Q: What does LDA give for Sn2SiGe3 in P3m1, no. 156 (+2% biaxial strain in the (0001) plane)?
A: The computed electronic band gap is 0.00 eV.

Task: estimate the rVV10 result for WVS2Te2 in P3m1, no. 156.
Answer: N(EF) 0.313 states/eV per atom, spin polarization P close to the Fermi level -74.21 % and max. atomic spin moment ms 0.666 μ_B

Task: estimate the PET-OMat-S (machine-learned potential) result for Co4HfZrSi4 in Cmmm (at 5 GPa).
Answer: atomic volume 13.1 Å³ per atom

Task: estimate the GGA-PBE result for YInSi2O7 in C2 (-2% uniaxial strain along [001]).
Answer: atomic volume 12.8 Å³ per atom

Task: estimate the PET-OMat-S (machine-learned potential) result for cubic perovskite RbPbCl3 in Pm-3m (at 0.5 GPa).
Answer: atomic volume 36.4 Å³ per atom

When LaOCl (P4/nmm) is measured, the static permittivity is 10.8 (nanostructure, along c).
Q: What does GGA-PBEsol give for LaOCl (lanthanum oxychloride) in P4/nmm, no. 129 (on the lattice of YOCl)?
A: The total (electronic + ionic) dielectric constant is 11.2.

Q: What does PBE+D3(BJ) give for As2SeTe2 in C2/m, no. 12?
A: The density is 6.283 g/cm3, the mean NN distance is 2.622 Å, the a is 14.40 Å, the b lattice parameter is 3.936 Å, the c lattice constant is 9.070 Å and the angle between the a and c axes of the conventional cell is 95.55 degrees.

Q: What does r²SCAN give for cubic perovskite lead metastannate?
A: The shear modulus (VRH average) is 94.57 GPa, the Hill Young's modulus EH is 240.9 GPa, the elastic modulus C11 is 317.8 GPa, the elastic modulus C12 is 107.2 GPa and the elastic modulus C44 is 88.03 GPa.

Task: estimate the GGA-PBEsol result for PbGeSi14 in P-42m, no. 111 (+2% biaxial strain in the (100) plane).
Answer: c lattice constant 11.28 Å, density 3.234 g/cm3, mean NN distance 2.397 Å, minimum first-shell distance around Ge 2.403 Å, longest Ge–X distance (X = first-shell neighbor) 2.403 Å and strain perpendicular to the (100) plane -1.703 %

Q: What does GGA-PBE give for LiAgN2O4 in Cm?
A: The density is 3.303 g/cm3, the mean NN distance is 1.483 Å, the a is 8.108 Å, the b lattice parameter is 3.332 Å, the c lattice constant is 7.774 Å and the angle between the a and c axes of the conventional cell is 98.12 degrees.

Q: What does r²SCAN give for LuPb2AsO6 in P4/mmm?
A: The formation energy per atom is -1.75 eV per atom.

Task: estimate the r²SCAN result for MgCdTe2 in R3m (on the lattice of MgZnTe2).
Answer: lowest optical phonon frequency at Γ (imaginary shown as negative) 22.35 1/cm

Q: What does r²SCAN give for WRu3O8 in Cmmm, no. 65?
A: The average DOS within approximately ±0.4 eV of the Fermi level is 0.469 states/eV per atom.

In the lab, BaFCl (P4/nmm) shows a C33 of 65.6 GPa (sound velocities) and a C44 of 20.4 GPa (sound velocities).
Task: estimate the GGA-PBEsol result for PbFCl-type BaFCl.
Answer: elastic modulus C33 67.87 GPa, elastic modulus C44 20.29 GPa, Voigt-Reuss-Hill Poisson ratio ν_VRH 0.312, longitudinal wave velocity of the polycrystalline aggregate 4.017 km/s, transverse sound velocity vt of the polycrystalline aggregate 2.099 km/s and elastic Debye temperature θD 246.7 K

Q: What does r²SCAN+D3(BJ) give for InAg3O2 in Cmme, no. 67 (at 4 GPa)?
A: The average DOS within approximately ±0.4 eV of the Fermi level is 0.154 states/eV per atom.

Q: What does PET-MAD-S 1.6 (machine-learned potential) give for Rb2CaHfSe4 in C2/m, no. 12 (+3.6% uniaxial strain along [100])?
A: The atomic volume is 29.7 Å³ per atom.

Task: estimate the GGA-PBEsol result for Co2PtCu4 in R3m, no. 160 (-2.4% biaxial strain in the (0001) plane).
Answer: strain perpendicular to the (0001) plane 1.829 %

As measured, CrN (Fm-3m) has a volume of 8.92 Å³/atom (diffraction).
Task: estimate the vdW-DF-cx result for CrN (chromium mononitride) in P6_3/mmc, no. 194 (remark: doubtful).
Answer: atomic volume 8.0 Å³ per atom

Q: What does GGA-PBEsol give for In6PAs5 in P3m1 (+2.4% biaxial strain in the (0001) plane, other dimensions held) (remark: without LO-TO splitting)?
A: The highest optical phonon frequency at Γ is 294 1/cm.

Task: estimate the rigid-ion Morse (force field) result for ordered Zr0.25Ti0.75O2 in C2/m, no. 12 (-1% biaxial strain in the (001) plane).
Answer: strain energy 2.688 meV atom⁻¹ and average in-plane stress (σxx + σyy)/2 (tensile > 0) -3.942 GPa

Task: estimate the r²SCAN result for cubic perovskite rubidium calcium bromide.
Answer: mh* (harmonic average over directions) 1.408 m0

Experiment gives SiC (F-43m) a band gap of 2.39 eV (3C).
Q: What does PBE0@PBE give for 3C-SiC in F-43m?
A: The computed electronic band gap is 2.91 eV.

In the lab, Al2Pt (Fm-3m) shows a volume of 17.20 Å³/atom (diffraction).
Q: What does r²SCAN give for fluorite-type Al2Pt in Fm-3m?
A: The atomic volume is 17.1 Å³ per atom.

In experiments on Fe (Im-3m), the volume is 11.64 Å³/atom (10 K, diffraction).
Q: What does GGA-PBEsol give for Fe in Fm-3m (remark: doubtful)?
A: The atomic volume is 9.8 Å³ per atom.